DFT (PBEsol) run on rutile (TiO2) finished: volume = 10.4 Å³/atom [experiment: volume = 10.41 Å³/atom (diffraction)]
DFT (PBE) run on CdZnS2 [R3m, #160], biaxially strained by -3% in the (0001) plane finished: volume = 22.0 Å³/atom
r²SCAN+D3(BJ) run on LiAsSe2 [C2/m, #12] finished: hole mass (harmonic mean over directions) = 0.346 m_e
r²SCAN+rVV10 run on AgTaO3 [R-3c, #167] finished: hole mass (harmonic mean over directions) = 1.792 m_e
DFT (PBEsol) run on CoCuAl3 [I4mm, #107], biaxially strained by -1% in the (001) plane finished: lattice constant a = 2.811 Å, lattice constant c = 16.25 Å, density = 5.263 g/cm³, mean distance to the nearest neighbour = 2.488 Å, shortest distance from Co to its first shell of neighbours = 2.432 Å, longest distance from Co to its first shell of neighbours = 2.448 Å
AM05 run on Tl2ZnHgBr6 [P4/mmm, #123], at 4.5 GPa finished: volume = 28.1 Å³/atom
SevenNet-l3i5 (machine-learned potential) run on InLaNb2O7 [I-4m2, #119] finished: volume = 16.7 Å³/atom
DFT (PBEsol) run on TiMoN2 [Pmm2], +2% biaxial strain in the (100) plane, other dimensions held finished: computed band gap = 0.00 eV